Simulation summary

## orthorhombic WRu6Al5 in Cmmm, (010) surface plane, d_slab = 6.3 Å
r2SCAN+SOC results
calculated band gap: 0.00 eV

## Sn2Si3 in Cm, neutral Sn vacancy (site 1 of 4), 30-atom cell
r2SCAN results
largest shift of a host atom: 2.503 Å

## monoclinic SrYCuS3 in P21/m, (010) surface plane, d_slab = 3.9 Å
r2SCAN+D3(BJ) results
calculated band gap: 2.27 eV

## 1T-tin diselenide in P-3m1, vanadium substitutional on tin, doped with 25% vanadium
HSEsol results
remark: doubtful: the moment doesn't fit the electron count, so bands are partly filled on this k-mesh
calculated gap between filled and empty levels: 0.000 eV
net spin moment of the cell: 1.81 μB
largest spin moment on one atom: 1.865 μB

## tetragonal BaMgBi2 in P4/nmm, (100) surface plane, d_slab = 9.3 Å
PBEsol results
surface energy: 0.56 J/m2

## tetragonal LiTiPtGa in P4/nmm
r2SCAN results
volume: 15.0 Å³/atom

## tetragonal Co2NiAl3 in P4/mmm, neutral vacant aluminum site (Va_Al) (next to 4 Co and 4 Ni), 24-atom supercell, elemental reference states
HSE06 results
remark: doubtful: it includes the strain energy of another functional's geometry
formation energy: 2.71 eV

## orthorhombic AuAlS2 in Ibam, cadmium substitutional on aluminum (Cd_Al), 1 of 8 replaced
r2SCAN+D3(BJ) results
lattice constant a: 6.373 Å
lattice constant b: 8.901 Å
lattice constant c: 5.988 Å
mean distance from the doped site to its 4 nearest neighbours: 2.530 Å
change in volume per atom: 0.008 %

## B1 indium phosphide
PET-MAD-S 1.6 (machine-learned potential) results
volume: 20.7 Å³/atom
measured: InP (F-43m): volume = 25.03 Å³/atom (diffraction)

## orthorhombic BaSr3Pd in Cmc21
PBEsol results
shear modulus (Hill average): 8.73 GPa
Young's modulus (Hill average): 21.89 GPa
Poisson's ratio (Hill average): 0.254
longitudinal speed of sound in a polycrystal: 2.669 km/s
transverse speed of sound in a polycrystal: 1.532 km/s
elastic Debye temperature: 142.2 K

## tetragonal Ta2W2VC5 in I4/mmm, neutral interstitial oxygen (O_i), cell size N_atoms = 50
r2SCAN results
remark: doubtful: the cells may differ in a second way, such as a distortion that only some of them made, so their differences needn't come from the stated change
largest shift of a host atom: 0.291 Å

## rhombohedral Au3TaSe3S in R3m
PET-OMat-S (machine-learned potential) results
shear modulus (Hill average): 13.56 GPa
Young's modulus (Hill average): 34.97 GPa
highest zone-centre vibration of the computed cell: 353.8 cm⁻¹
energy of mixing from Au3TaSe4 and Au3TaS4 in the P-43m structure: -0.001 meV/atom
Poisson's ratio (Hill average): 0.289
longitudinal speed of sound in a polycrystal: 2.485 km/s

## orthorhombic MgV2O5 in Cmcm
HSE06 results
mean electron effective mass: 2.30 m_e

## orthorhombic Zr2PtPd5 in Pbam, neutral vacant zirconium site (Va_Zr), 32-atom supercell, elemental reference states
PBEsol results
formation energy: 3.69 eV

## monoclinic K2Na3AuO4 in C2/m, neutral vacant sodium site (Va_Na) (site 1 of 2), 30-atom supercell, elemental reference states
SevenNet-0 (machine-learned potential) results
formation energy: 2.39 eV

## Cu9Zn2Ge in P4/mmm, Al substituting for Zn, 1 in 8
SG4 results
remark: doubtful: it includes the strain energy of another functional's geometry
substitution energy: -0.49 eV

## tetragonal BaPd2Au4 in I4/mmm, (101) surface plane, d_slab = 12.9 Å
PBEsol results
remark: doubtful
density of states within about 0.2 eV of the Fermi level: 0.367 states/eV per atom

## orthorhombic ordered GaP0.6As0.4 in Imm2, (100) surface plane, d_slab = 3.9 Å
LDA+SOC results
ionization energy: 5.66 eV

## rhombohedral PtNiF2 in R-3m, (11-20) surface plane, d_slab = 8.4 Å
optB86b-vdW results
remark: doubtful: it includes the strain energy of another functional's geometry
surface energy: 0.79 J/m2

## rhombohedral RbKSr2I6 in R3, neutral vacant strontium site (Va_Sr) (site 2 of 2), cell size N_atoms = 30
PBE0-1/3 results
calculated widest gap near the Fermi level: 3.676 eV
calculated gap between filled and empty levels: 1.912 eV
net spin moment of the cell: 2 μB
largest spin moment on one atom: 0.549 μB

## monoclinic ordered Mo0.75W0.25Rh2 in Cm
r2SCAN results
density: 12.62 g/cm³
mean distance to the nearest neighbour: 2.691 Å
lattice constant a: 5.494 Å
lattice constant b: 8.732 Å
lattice constant c: 7.233 Å
β of the conventional cell: 100.9 °

## monoclinic GaAl2Sb3 in Cc
DSH results
calculated widest gap near the Fermi level: 1.637 eV
calculated gap between filled and empty levels: 1.637 eV

## CdGa4O7 in C2/c, neutral Ga vacancy (site 2 of 2), 24-atom cell, from the pure elements
SevenNet-l3i5+D3(BJ) (machine-learned potential) results
formation energy: 9.70 eV

## tetragonal La2Rh2Pd in P4/mbm, (101) surface plane, d_slab = 12.0 Å
HSE06 results
calculated band gap: 0.00 eV

## ε-molybdenum trioxide, gold substitutional on molybdenum (Au_Mo), 1 of 8 replaced
PBEsol results
net spin moment of the cell: 1 μB
largest spin moment on one atom: 0.908 μB

## tetragonal Cu4TiTe4 in I-42m
HSE06 results
lattice constant a: 5.989 Å
lattice constant c: 12.12 Å
density: 6.209 g/cm³
mean distance to the nearest neighbour: 2.575 Å
mean distance from Cu to its 4 nearest neighbours: 2.605 Å

## YNpSb2 in P4/mmm
MS1 results
density of states within about 0.2 eV of the Fermi level: 1.116 states/eV per atom
mean Fermi velocity: 1.191 10⁵ m/s
spin polarisation near the Fermi level: 88.17 %
largest spin moment on one atom: 3.744 μB

## orthorhombic Ca3TaN3 in Cmcm, (001) surface plane, d_slab = 10.2 Å
r2SCAN results
ionization energy: 3.27 eV

## cubic AgBC4N4 (silver tetracyanoborate) in P-43m, arsenic substitutional on nitrogen (As_N), 1 of 16 replaced
HSE06 results
substitution energy: 2.28 eV

## tetragonal ordered In0.4Al0.6Sb in I-4m2
r2SCAN+SOC results
remark: doubtful: it includes the strain energy of another functional's geometry
formation energy: -0.25 eV/atom

## CaLaBi6 in P4/mmm, neutral Bi vacancy (next to 8 Bi and 4 La), 32-atom cell
PBEsol results
density of states within about 0.4 eV of the Fermi level: 0.577 states/eV per atom

## YPd2Ga, slab model of the (100) surface, around 7 angstroms thick, outermost gallium swapped out for aluminum
HSE06 results
calculated band gap: 0.00 eV